MgSb2O6 in P312; HSE06; calculated E<sub>g</sub> (direct) 2.77 eV; density ρ 6.25 g/cc; vs measured: MgSb2O6 (P42/mnm): optical gap 4.3 eV (powder, optical); MgSb2O6 (byströmite, P42/mnm): density 5.99 g/cm³ (calculated from X-ray cell)
Pb<sub>3</sub>Cs<sub>4</sub>F<sub>10</sub> in Pc; HSE06; calculated E<sub>g</sub> (direct) 4.98 eV; calculated E<sub>g</sub>^SOC 4.02 eV
HfPbF<sub>6</sub> in Fm-3m; HSE06; calculated E<sub>g</sub> (direct) 7.08 eV
Mg2ZnBN3 in P63/mmc; HSE06; calculated E<sub>g</sub> (direct) 2.10 eV
Si<sub>17</sub>N<sub>21</sub> in C2/m; r2SCAN; calculated E<sub>g</sub> (direct) 3.11 eV
BeAs in I-4m2; r2SCAN; calculated E<sub>g</sub> (direct) 0.39 eV
ordered Rb<sub>0.5</sub>K<sub>0.5</sub>IO<sub>3</sub> in R3; HSE06; calculated E<sub>g</sub> (direct) 4.06 eV
CoLi<sub>2</sub>O<sub>3</sub> in Fddd; r²SCAN+U; calculated E<sub>g</sub> (direct) 1.60 eV
Eu2SnCl6 in P-62m; r²SCAN+rVV10; calculated E<sub>g</sub> (direct) 1.03 eV
CdLiP in Pnma; HSE06; calculated E<sub>g</sub> (direct) 1.08 eV; density ρ 4.43 g/cc; vs measured: CdLiP (half-Heusler, F-43m): band gap 1.3 eV
CaTaO<sub>4</sub>H in Cm; HSE06; calculated E<sub>g</sub> (direct) 4.75 eV
LiTbW2O8 in C2; HSE06 (remark: 4f levels left out); calculated E<sub>g</sub> (direct) 5.42 eV
Ca<sub>3</sub>SbH<sub>9</sub>B<sub>2</sub> in P2<sub>1</sub>; HSE06; calculated E<sub>g</sub> (direct) 2.69 eV; calculated E<sub>g</sub>^SOC 2.54 eV
ZnScRbPo<sub>3</sub> in Cmcm; HSE06; calculated E<sub>g</sub> (direct) 1.33 eV
GaIBr<sub>4</sub>Cl<sub>4</sub> in P1; HSE06; calculated E<sub>g</sub> (direct) 2.96 eV
K2CoIO6 in R3; r²SCAN+rVV10; calculated E<sub>g</sub> (direct) 2.01 eV
AgNbMoO6 in P-1; HSE06; calculated E<sub>g</sub> (direct) 2.56 eV
GeSiCl in P-3m1; HSE06; calculated E<sub>g</sub> (direct) 1.86 eV
ZrCuCsSe<sub>3</sub> in Cmcm; HSE06; calculated E<sub>g</sub> (direct) 1.01 eV
RhHg<sub>3</sub>Se<sub>2</sub>F<sub>5</sub> in Cm; r2SCAN; calculated E<sub>g</sub> (direct) 1.24 eV
YBO<sub>2</sub>Se in Cmc2<sub>1</sub>; HSE06; calculated E<sub>g</sub> (direct) 3.84 eV
infinite-layer SrFeO2 in P4/mmm; HSE06; calculated E<sub>g</sub> (direct) 2.05 eV
RbB<sub>2</sub>F<sub>7</sub> in P1; HSE06; calculated E<sub>g</sub> (direct) 10.43 eV
CdZrB<sub>2</sub>O<sub>6</sub> in R-3; HSE06; calculated E<sub>g</sub> (direct) 6.10 eV